First-principles data

Q: What does PBEsol give for bismuth at the germanium position (site 6 of 6) in Ge$_{3}$C (P3m1, No. 156) (1 in 24)?
A: The cell length a is 3.578 angstrom, the c is 12.54 angstrom, the mean distance between the dopant and its 4 nearest neighbours is 2.719 angstrom and the volumetric strain based on volume per atom is 1.387 %.

Q: What does PBEsol give for cobalt at the iridium position in IrCuAl$_{2}$ (P6$_{3}$mc, No. 186) (1 in 8)?
A: The cell length a is 4.137 angstrom, the c is 7.698 angstrom, the mean distance between the dopant and its 11 nearest neighbours is 2.552 angstrom and the volumetric strain based on volume per atom is -1.236 %.

Task: estimate the optB88-vdW result for ordered SnS$_{0.5}$Te$_{0.5}$ (11$\bar{2}$0) (R$\bar{3}$m, No. 166) (8.5 Å film).
Answer: calculated E$_{g}$ (direct) 0.770 eV

Q: What does PBEsol give for cesium zirconium iodide (111) (Fm$\bar{3}$m, No. 225) (6.7 Å film)?
A: The surface energy γ is 0.06 J/m².

Q: What does PBE give for the (110) surface of TaRe2 (I4/mmm) (4.5 Å film)?
A: The density of states within about 0.2 eV of the Fermi energy is 0.807 states/eV per atom.

Q: What does LDA give for TiTaRuCo (P4mm, No. 99)?
A: The calculated band gap E$_{g}$ is 0.00 eV.

Q: What does PBE give for gallium bismuthide (P4/nmm, No. 129)?
A: The cell length a is 4.688 angstrom, the c is 5.012 angstrom, the density is 8.401 g/cm³, the ⟨d$_{NN}$⟩ is 2.977 angstrom and the average distance d$_{avg}$ from Bi to the 4 nearest atoms is 2.977 angstrom.

Q: What does HSE06@PBE give for the (010) surface of SiO2 (Cc) (13.1 Å film)?
A: The calculated E$_{g}$ (direct) is 3.562 eV.
Experiment gives bulk SiO2 (P42/mnm) an optical gap of 8.75 eV (single crystal, 290 K, optical absorption threshold).

Task: estimate the EAM (force field) result for PdNiAg$_{2}$ (Pmmm, No. 47).
Answer: Voigt–Reuss–Hill shear modulus 41.38 GPa, aggregate Young's modulus Y (VRH) 113.2 GPa, ν$_{VRH}$ 0.368, polycrystalline P-wave velocity 4.350 km s⁻¹, polycrystalline shear wave velocity 1.990 km s⁻¹ and Debye temperature Θ$_{D}$ from the average sound velocity 270.0 K

Task: estimate the PET-OMAD-S (machine-learned potential) result for SnGe$_{2}$SeTe$_{2}$ (P3m1, No. 156).
Answer: lowest ω$_{opt}$(Γ) (< 0 if imaginary) 15.35 cm-1

Task: estimate the PBEsol result for Y$_{2}$AlSnGe$_{2}$ (100) (C2/m, No. 12) (20.8 Å film).
Answer: work function φ 3.07 eV

Q: What does MACE-MPA-0 (machine-learned potential) give for Be_P^{×} (site 3 of 3) in lithium silver beryllium phosphide Li3AgBe4P4 (I4mm) (24-atom cell, from the pure elements)?
A: The energy of formation is 2.02 eV.

Q: What does PBEsol give for La substituting for Hf in HfO2 (Pca21) (1 in 8)?
A: The total magnetic moment per cell is 0.999 μB and the largest local magnetic moment (spin contribution) is 0.211 μB.

Task: estimate the PET-OMAD-S (machine-learned potential) result for a neutral missing sulfur atom in Sn$_{3}$SSe$_{5}$ (P3m1, No. 156) (36-atom cell, from the pure elements) (remark: doubtful: it includes the strain energy of another functional's geometry).
Answer: energy of formation 1.34 eV

Q: What does HSE06@PBE give for a neutral Ge-on-Sn antisite in SnGe3S4 (Pm) (32-atom cell)?
A: The calculated widest gap in the density of states around E$_{F}$ is 1.571 eV and the calculated ε(lowest unoccupied) − ε(highest occupied) is 1.571 eV.
Experimentally, Ge0.75Sn0.25S (Pnma) has a band gap of 1.4 eV (nanostructure, diffuse reflectance).

Task: estimate the LDA result for ordered HfSnS$_{2.5}$Se$_{1.5}$ (Pm, No. 6).
Answer: calculated band gap E$_{g}$ 0.00 eV

Task: estimate the PBEsol result for palladium at the nickel position (next to 8 Ni and 4 Pt) in FePt$_{2}$Ni$_{5}$ (P4/mmm, No. 123) (5% Pd).
Answer: density of states within about 0.4 eV of the Fermi energy 1.245 states/eV per atom, spin polarization P close to the Fermi level -39.97 %, total magnetic moment per cell 26.54 μB and largest local magnetic moment (spin contribution) 2.920 μB

Task: estimate the PBEsol result for ordered Sc$_{0.75}$In$_{0.25}$N (P4/mmm, No. 123).
Answer: cell length a 3.191 angstrom and c 9.088 angstrom

Q: What does PET-OMAD-S (machine-learned potential) give for LaPd$_{2}$Al$_{2}$ (100) (P4/nmm, No. 129) (6.6 Å film)?
A: The surface energy γ is 1.17 J/m².

Task: estimate the PET-OMat-S+D3(BJ) (machine-learned potential) result for MnReS$_{4}$ (P$\bar{1}$, No. 2).
Answer: formation energy from the elements -0.64 eV per atom

Task: estimate the PBE+D3(BJ) result for a 2D slab of GeSSe (P3m1, No. 156) (4 layers) (remark: doubtful).
Answer: work function φ 5.97 eV

Q: What does HSE06@PBE give for BeZn$_{2}$S$_{2}$Te (010) (Imm2, No. 44) (7.8 Å film)?
A: The CBM depth below vacuum is 2.94 eV.

Q: What does PBEsol give for the (11-20) surface of NiCuAl3 (P3m1) (6.1 Å film)?
A: The surface energy γ is 1.57 J/m².

Task: estimate the LDA result for a 2D slab of GeSb$_{2}$STe$_{3}$ (R3m, No. 160) (1 layer).
Answer: calculated E$_{g}$ (direct) 0.386 eV

Q: What does PBE give for Hf2ZrS3 (R32)?
A: The average volume per atom is 17.4 Å3/atom.

Task: estimate the PET-OMat-S (machine-learned potential) result for neutral interstitial nitrogen in β-tin silicon (32-atom cell, from the pure elements).
Answer: energy of formation 0.14 eV

Q: What does PBE give for monoclinic gallium(III) oxide (100) (17.9 Å film)?
A: The ionization potential is 7.13 eV.

Task: estimate the PBE result for Ti$_{3}$CN$_{2}$ (10$\bar{1}$0) (P$\bar{3}$m1, No. 164) (5.2 Å film).
Answer: work function φ 3.74 eV

Q: What does PET-OMat-S (machine-learned potential) give for a neutral Ta vacancy in TaRuN (P4/nmm) (24-atom cell, from the pure elements)?
A: The energy of formation is 1.57 eV.

Q: What does HSE06 give for a 2D slab of ordered Al$_{0.5}$Ga$_{0.5}$Se$_{0.5}$S$_{0.5}$?
A: The calculated band gap E$_{g}$ is 2.70 eV.

Task: estimate the HSE06@PBE result for the (11-20) surface of CuPt-ordered Ga2PAs (R3m) (8.0 Å film).
Answer: calculated E$_{g}$ (direct) 2.178 eV
When GaP0.5As0.5 (alloy, F-43m) is measured, the smallest direct gap is 2.04 eV (polycrystal, 1e+17 carriers per cm³, 300 K, electroreflectance).

Task: estimate the PBE result for Cd$_{2}$HgSe$_{2}$S (P3m1, No. 156).
Answer: alloy formation enthalpy from the P3m1 parent compounds Cd$_{2}$HgS$_{3}$ and Cd$_{2}$HgSe$_{3}$ -1.175 meV atom⁻¹